Ti3Ge2Si4 (C222) | rSCAN | DOS within ~0.4 eV of EF 0.408 states/eV per atom
Cu3Au-type Mg3In, neutral interstitial B, In-rich case, periodic cell with 32 atoms | MACE-MPA-0 (machine-learned potential) | ΔEf 1.2 eV
rock-salt sodium fluoride (Fm-3m), (001) slab, t_film = 11.6 Å | SCAN | calculated bandgap 6.6 eV [measured: bulk NaF (Fm-3m): band gap 11.5 eV (approximate value)]
rhombohedral bismuth ferrite (R3c) | GGA-PBE (remark: not the ground state) | nearest-neighbor distance averaged over all atoms 2.053 Å
Cu2InAlO4 (P-3m1) | MACE-MPA-0 (machine-learned potential) | average volume per atom 12 A^3/atom
Zr2HCl (P-4m2), Ti at the Zr position, substituted fraction x = 1/16 | MACE-MPA-0 (machine-learned potential) (remark: doubtful: it relaxed to a cell whose proportions differ from the given one's by over 8%) | energy of substitution 0.3 eV
2H-aluminum phosphide, (10-10) slab, t_film = 10.0 Å | optB88-vdW (remark: doubtful: it includes the strain energy of another functional's geometry) | surface energy per unit area 1.0 J m-2
SrHf5 (P2/m), (110) slab, t_film = 11.1 Å | r2SCAN meta-GGA | nearest-neighbor distance averaged over all atoms 2.957 Å | z_max − z_min of the slab's atomic positions 10.89 Å | minimum interatomic distance 2.752 Å
BeCd4Se2Te3 (Cm), (010) slab, t_film = 8.7 Å | DFT-LDA | EA 4.3 eV
wurtzite indium phosphide | GFN1-xTB (tight binding) | average volume per atom 27 A^3/atom [measured: InP (F-43m): volume 25.03 Å³/atom (diffraction)]
ZrSi2O6 (C222) | rigid-ion Morse (force field) | average volume per atom 18 A^3/atom
Zr2AlN MAX phase, (10-10) slab, t_film = 14.0 Å | GGA-PBEsol | vacuum work function 3.8 eV
Li5In4 (P-3m1), (11-20) slab, t_film = 9.4 Å | GGA-PBEsol | surface energy per unit area 0.7 J m-2
ordered SnS0.75Se1.25 (Pm), two-dimensional (2D) nanosheet, 1-layer slab | PBE+D3(BJ) | cleavage energy Ecl 0.3 J m-2
TaNbS2Se2 (C2/m), two-dimensional (2D) nanosheet, 2 monolayers | DFT-LDA | vacuum work function 5.3 eV
Zr4MnAl7 (Amm2) | r2SCAN meta-GGA | net magnetic moment μ 0.2 μB per atom